| Crystal | Space group | expt. | Theory | Calculated smallest direct gap [eV] |
|---|---|---|---|---|
| MgGeN2 | P3m1 | MgGeN2 (Pna21): band gap 4.28 eV (film, optical transmittance) | HSE03 | 1.234 |
| 18H-SiC | - | SiC (cubic, F-43m): smallest direct gap 6.0 eV (300 K) | DFT-PBE | 3.130 |
| α-PbF2 | No. 62 | PbF2 (Fm-3m): band gap 5.84 eV (298 K, reflectance) | PBE0@PBE | 6.620 |
| rutile SnO2 | No. 136 | band gap 3.6 eV (n-type) | hybrid DFT (HSE06) | 2.655 |